Simulation summary

We ran r²SCAN on NaTi2Se3 [P63/mmc] and found that its shear modulus is 35 GPa and its Young's modulus is 86 GPa. When cubic MgCr₃Se₄ [No. 221] is calculated with r²SCAN, the shear modulus is 46 GPa and the Young's modulus is 115 GPa. When monoclinic MgBe₇S₈ [No. 5] is calculated with r²SCAN, the shear modulus is 57 GPa and the Young's modulus is 142 GPa. We ran r2SCAN+rVV10 on trigonal Sc₂Zr₄O₈Se₂S [No. 156] and found that its shear modulus is 45 GPa and its Young's modulus is 116 GPa. We ran r²SCAN on rhombohedral YFe₂RuB₂ [No. 166] and found that its shear modulus is 101 GPa and its Young's modulus is 255 GPa. As measured, AlPO4 (berlinite, P3121) has a shear modulus of 33 GPa (298 K, isotropic average, constant electric field). We ran r2SCAN+rVV10 on AlPO4 [P42/m] and found that its shear modulus is 20 GPa and its Young's modulus is 52 GPa. We ran r²SCAN on monoclinic Y₂MnCoSi₂ [No. 11] and found that its shear modulus is 63 GPa and its Young's modulus is 154 GPa. When rhombohedral Y₂Cu₂S₃ [No. 166] is calculated with r²SCAN, the shear modulus is 27 GPa and the Young's modulus is 75 GPa. When rhombohedral NiAl₃O₆ [No. 146] is calculated with r2SCAN+U, the shear modulus is 147.2 GPa and the Young's modulus is 368 GPa. When NiO (Fm-3m) is measured, the shear modulus is 90.8 GPa (at 298 K, from the elastic constants) and the Young's modulus is 231.9 GPa (single crystal, 298 K). When NiO [P63/mmc] is calculated with r2SCAN+rVV10, the shear modulus is 90 GPa and the Young's modulus is 238 GPa. We ran r²SCAN on trigonal ScZr₄Ti₃Fe₁₆ [No. 156] and found that its shear modulus is 83 GPa and its Young's modulus is 208 GPa. When rhombohedral BaNi(SeO₃)₂ [No. 148] is calculated with r2SCAN+U, the shear modulus is 25 GPa and the Young's modulus is 67 GPa. When tetragonal LiV₂Co₂Pd₇ [No. 123] is calculated with GGA-PBEsol, the shear modulus is 87 GPa and the Young's modulus is 225 GPa. When Cs2KCr3H12 [Pmna] is calculated with r²SCAN, the shear modulus is 15 GPa and the Young's modulus is 38 GPa. We ran r2SCAN+rVV10 on rhombohedral Cs₃RbCdCr₃Br₁₂ [No. 148] and found that its shear modulus is 18 GPa and its Young's modulus is 45 GPa. We ran r²SCAN on rhombohedral TlBiTe₂ [No. 166] and found that its shear modulus is 14 GPa and its Young's modulus is 36 GPa. When tetragonal SmScFe₂Si₂ [No. 129] is calculated with r²SCAN, the shear modulus is 53 GPa and the Young's modulus is 133 GPa. When rhombohedral Zr₂Ti₆CrMn₆Fe₉ [No. 166] is calculated with r²SCAN, the shear modulus is 84 GPa and the Young's modulus is 203 GPa. We ran r²SCAN on hexagonal MnAs and found that its shear modulus is 45 GPa and its Young's modulus is 110 GPa. When monoclinic V₃Mn₃C₄ [No. 12] is calculated with r²SCAN, the shear modulus is 128 GPa and the Young's modulus is 302 GPa. When tetragonal Ni₂Pd₄Te [No. 123] is calculated with GGA-PBEsol, the shear modulus is 49 GPa and the Young's modulus is 132 GPa. We ran r²SCAN on Li2BeF4 [Fd-3m] and found that its shear modulus is 56 GPa and its Young's modulus is 139 GPa. Measurements on Cr2N (hexagonal, P-31m) find a Young's modulus of 313.8 GPa. When orthorhombic Cr₂N [No. 58] is calculated with r²SCAN, the shear modulus is 127 GPa and the Young's modulus is 290 GPa. When chalcopyrite CuBSe2 [I-42d] is calculated with r²SCAN, the shear modulus is 54 GPa and the Young's modulus is 137 GPa.